{"compound": "Cs₂CdGe₃Se₈", "space_group": "P2₁2₁2₁, orthorhombic", "system": "on the r2SCAN+rVV10 structure", "method": "r2SCAN+rVV10 with independent particles and HSE06's gap, where absorption reaches 1 per μm", "calculated optical gap [eV]": 2.51, "experimental value": "band gap = 2.49 eV (orthorhombic)"}
{"compound": "olivine Tm₂ZnS₄", "system": "on the r2SCAN structure", "method": "r2SCAN with independent particles and HSE06's gap, where absorption reaches 1 per μm", "remark": "4f levels left out", "calculated optical gap [eV]": 3.84, "experimental value": "band gap = 3.6 eV (olivine type)"}
{"compound": "RbBa₂P₅O₁₅", "space_group": "Pc, monoclinic", "system": "on the r2SCAN structure", "method": "G0W0 and the Bethe-Salpeter equation, for the lowest exciton, which may be dark or indirect", "calculated optical gap [eV]": 7.70}
{"compound": "dibismuth trimolybdenum dodecaoxide", "space_group": "P2₁/c, monoclinic", "system": "on the r2SCAN structure", "method": "G0W0 and the Bethe-Salpeter equation, for the lowest exciton, which may be dark or indirect", "calculated optical gap [eV]": 3.68, "experimental value": "band gap = 2.88 eV"}
{"compound": "defect chalcopyrite zinc gallium selenide", "space_group": "I4̄, tetragonal", "system": "on the r2SCAN structure", "method": "r2SCAN with independent particles and HSE06's gap, where absorption reaches 1 per μm", "calculated optical gap [eV]": 2.55, "experimental value": "band gap = 2.2 eV (defect chalcopyrite, 298 K, approximate)"}
{"compound": "alpha-molybdenum trioxide", "space_group": "Pnma, orthorhombic", "system": "on the r2SCAN+rVV10 structure", "method": "r2SCAN+rVV10 with independent particles and HSE06's gap, where absorption reaches 1 per μm", "remark": "by direct transitions alone, 1.01 eV above the indirect gap", "calculated optical gap [eV]": 4.29, "experimental value": "band gap = 3.0 eV (orthorhombic layered)"}
{"compound": "tin selenohypodiphosphate", "space_group": "P2₁/c, monoclinic", "system": "on the r2SCAN+rVV10 structure", "method": "r2SCAN+rVV10 with independent particles and HSE06's gap, where absorption reaches 1 per μm", "remark": "by direct transitions alone, 0.29 eV above the indirect gap", "calculated optical gap [eV]": 2.00, "experimental value": "band gap = 1.73 eV (single crystal)"}
{"compound": "CsCl-type CsI", "space_group": "Pm-3m", "system": "on the r2SCAN+rVV10 structure", "method": "G0W0 and the Bethe-Salpeter equation, for the lowest exciton, which may be dark or indirect", "remark": "estimated for the indirect exciton, with the direct one at 5.87 eV", "calculated optical gap [eV]": 5.78, "experimental value": "band gap = 6.3 eV (B2 (CsCl-type))"}
{"compound": "Tl₄CdI₆", "space_group": "P4/mnc, tetragonal", "system": "on the r2SCAN+rVV10 structure", "method": "G0W0 and the Wannier-Mott model, for the lowest exciton, which may be dark or indirect", "remark": "with the binding by the Wannier–Mott model", "calculated optical gap [eV]": 3.22, "experimental value": "band gap = 2.8 eV (direct)"}